First-principles data

crystal; symmetry; measured; theory; remark; effective isotropic shear modulus μ [GPa]; polycrystalline Young's modulus E [GPa]; isotropic Poisson ratio ν; C11 [GPa]; C12 [GPa]; C13 [GPa]
pyrite FeS2; Pa-3; shear modulus 125.8 GPa (pyrite, isotropic mean value for mineral), Young's modulus 286.8 GPa (pyrite, 298 K, average value), Poisson's ratio 0.137 (pyrite), C11 381.8 GPa (pyrite, single crystal, 298 K), C12 31 GPa (single crystal, 300 K); r2SCANh; -; 145; 324; 0.120; 387; 19.9; 19.9
CsCl-type CsBr; Pm-3m; shear modulus 8.9 GPa (298 K, Hill average of single-crystal elastic constants, ultrasonic), Young's modulus 23 GPa (cubic, 293 K, polycrystalline average calculated from single-crystal elastic data), Poisson's ratio 0.26 (cubic, polycrystal, 293 K), C11 30.7 GPa, C12 8.41 GPa (single crystal, 300 K, adiabatic, ultrasonic); B3LYP; -; 5.66; 14.6; 0.289; 26.0; 4.3; 4.3
chalcopyrite CdGeAs2; -; shear modulus 29.5 GPa, Young's modulus 76 GPa, Poisson's ratio 0.32, C11 94.5 GPa (tetragonal, single crystal, 298 K), C12 59.6 GPa (tetragonal, single crystal, 298 K), C13 59.6 GPa (single crystal); SCAN; -; 31.2; 80.2; 0.284; 93.0; 46.6; 49.1
chalcopyrite CuAlS2; I-42d; -; LDA; -; 38.6; 103; 0.327; 130; 80.5; 83.6
Ti2SnC MAX phase; -; shear modulus 83.9 GPa, Young's modulus 207.4 GPa, Poisson's ratio 0.24; r2SCAN+D4; -; 103; 251; 0.220; 286; 87.9; 77.9
wurtzite CdS; P63mc; shear modulus 15 GPa (hexagonal, 293 K, polycrystal average from single-crystal data), Young's modulus 42 GPa (hexagonal, polycrystal, 293 K), Poisson's ratio 0.38, C11 85.65 GPa (hexagonal, single crystal, constant electric field), C12 52.12 GPa (quoted from Bolef et al.), C13 46.2 GPa (single crystal, 298 K); B3LYP; -; 19.3; 51.6; 0.339; 80.7; 43.3; 35.6
cubic SrF2; -; shear modulus 35 GPa (298 K, ultrasonic pulse superposition), Young's modulus 89 GPa, Poisson's ratio 0.29 (cubic, polycrystal, 293 K), C11 123.5 GPa (fluorite, single crystal, 300 K, ultrasonic), C12 43.05 GPa (fluorite, single crystal, 300 K, ultrasonic); revPBE+D3; -; 30.8; 79.2; 0.287; 112; 36.9; 36.9
zinc-blende ZnS; -; shear modulus 33 GPa (cubic, polycrystal, 293 K), Young's modulus 74.5 GPa (Cleartran), Poisson's ratio 0.28 (multispectral grade), C11 98.1 GPa (zinc blende), C12 64.6 GPa (sphalerite, single crystal, 298 K); RPBE; -; 32.0; 81.9; 0.280; 88.8; 48.7; 48.7
chalcopyrite AgGaS2; I-42d; shear modulus 19 GPa, Young's modulus 52 GPa, Poisson's ratio 0.37, C11 87.9 GPa (tetragonal, single crystal, 298 K), C12 58.4 GPa (chalcopyrite, Brillouin scattering), C13 59.6 GPa (average of published measurements); r2SCAN+D4; -; 19.2; 52.9; 0.376; 93.0; 63.5; 62.4
Ca3Fe2Si3O12; Ia-3d, no. 230; shear modulus 90 GPa (andradite garnet), C11 289 GPa (andradite, garnet, single crystal, 298 K, 96 mol% andradite), C12 92 GPa (andradite, garnet, single crystal, 298 K, 96 mol% andradite); r2SCAN+U; -; 87.8; 222; 0.262; 285; 90.1; 90.1
C15 CaAl2; Fd-3m, no. 227; Young's modulus 85.5 GPa (nanoindentation), C11 97 GPa; vdW-DF-cx; -; 43.4; 105; 0.206; 118; 29.7; 29.7
BaZnF4; Cmc21, no. 36; -; r2SCAN+D4; -; 27.8; 72.7; 0.305; 142; 44.9; 67.9
ZrSi2; Cmcm; Young's modulus 234.8 GPa (orthorhombic), Poisson's ratio 0.22; r2SCAN0; perhaps far from converged in the k-mesh; 111; 263; 0.188; 263; 84.1; 97.5
otavite (CdCO3); R-3c; -; HSE06; -; 35.7; 95.6; 0.341; 184; 93.1; 73.6
CeOs4P12; Im-3, no. 204; -; revPBE+D3; -; 128; 317; 0.236; 378; 111; 111
cubic Co3O4; -; shear modulus 83.7 GPa (polycrystal, 295 K, resonant ultrasound spectroscopy), Young's modulus 219 GPa (polycrystal, 295 K, resonant ultrasound spectroscopy), Poisson's ratio 0.308 (polycrystal, 295 K, resonant ultrasound spectroscopy); PBE+D3; D3 may have made this false; 81.9; 218; 0.331; 309; 168; 168
AgAuTe4; P2/c; -; r2SCAN+D3; -; 20.9; 52.3; 0.253; 64.0; 26.7; 23.5
BGO (Bi4Ge3O12); -; C11 115.8 GPa (single crystal, 298 K), C12 27 GPa (single crystal, 298 K); SCAN; -; 45.4; 109; 0.201; 125; 28.7; 28.7
MnV2O4; Fd-3m, no. 227; -; r2SCAN+D3; D3 may have made this false; 46.6; 129; 0.382; 219; 162; 162
β-brass (CuZn); -; "shear modulus 36.9 GPa (298 K, Hill average of single-crystal elastic constants, ultrasonic), Poisson's ratio 0.356 (298 K, adiabatic, Hill average of single-crystal elastic constants, ultrasonic), C11 129.1 GPa (experiment), C12 109.7 GPa (bcc, single crystal, ordered); CuZn (bcc): Young's modulus 98.067 GPa (polycrystal)"; PBE+D3; -; 38.9; 106; 0.369; 144; 132; 132
zinc-blende InSb; F-43m; shear modulus 22.1 GPa (isotropic average of measured elastic constants), Young's modulus 61.9 GPa (zincblende, isotropic polycrystal average), Poisson's ratio 0.298 (isotropic average of measured elastic constants), C11 67.2 GPa (single crystal, 298 K, adiabatic), C12 36.7 GPa (ZnS type, single crystal, adiabatic); r2SCAN+D3; -; 22.8; 58.6; 0.285; 65.5; 35.4; 35.4
dolomite (CaMg(CO3)2); -; shear modulus 45 GPa (dolomite), Young's modulus 116.6 GPa (dolomite), Poisson's ratio 0.295 (dolomite), C11 205 GPa (dolomite), C12 71 GPa (dolomite), C13 57.4 GPa (dolomite, 298 K); BLYP; -; 42.9; 110; 0.283; 183; 61.3; 49.4
titanite (CaTiSiO5); C2/c, no. 15; -; r2SCAN+D3; -; 73.7; 188; 0.275; 218; 82.0; 66.5
zinc-blende CuCl; F-43m; shear modulus 8.78 GPa (zincblende, Hill average from single-crystal stiffnesses, ultrasonic pulse), Young's modulus 24.8 GPa, Poisson's ratio 0.396 (zincblende, Hill average from single-crystal stiffnesses, ultrasonic pulse), C11 45.4 GPa (single crystal, 300 K), C12 36.3 GPa (sphalerite); vdW-DF2; -; 7.67; 21.6; 0.410; 45.8; 37.0; 37.0
cyanospinel K2Hg(CN)4; -; -; HSE06; -; 3.56; 9.93; 0.396; 22.1; 12.8; 12.8
K2Mg(CO3)2; R-3m; -; r2SCAN+rVV10; -; 26.6; 70.7; 0.331; 191; 59.1; 36.1
bertrandite (Be4Si2O7(OH)2); -; -; r²SCAN; -; 79.2; 176; 0.111; 227; 7.3; 25.0
γ-Sn3N4; -; shear modulus 64 GPa (γ, spinel, nanoindentation); PBE0; -; 112; 284; 0.263; 299; 149; 149
fcc Au; -; shear modulus 28 GPa (fcc, polycrystal), Young's modulus 79 GPa (annealed), Poisson's ratio 0.44 (polycrystal, 295 K), C11 191 GPa (cubic, 298 K), C12 161 GPa; r2SCAN+rVV10; -; 21.7; 62.3; 0.438; 184; 159; 159
NaOsO3; Pnma; -; PBEsol; -; 93.2; 234; 0.257; 282; 70.4; 146
diaspore (AlO(OH)); Pnma, no. 62; shear modulus 117.2 GPa (by Brillouin spectroscopy, on a single crystal); HSE06; -; 121; 287; 0.192; 336; 97.2; 70.5
langasite-type Ca3Ga3TaSi2O14; -; C11 156.4 GPa (296 K, at constant electric field), C12 74.6 GPa (296 K, at constant electric field), C13 85.5 GPa (impedance and pulse-echo); r2SCAN+D3; -; 43.0; 115; 0.335; 164; 80.7; 83.1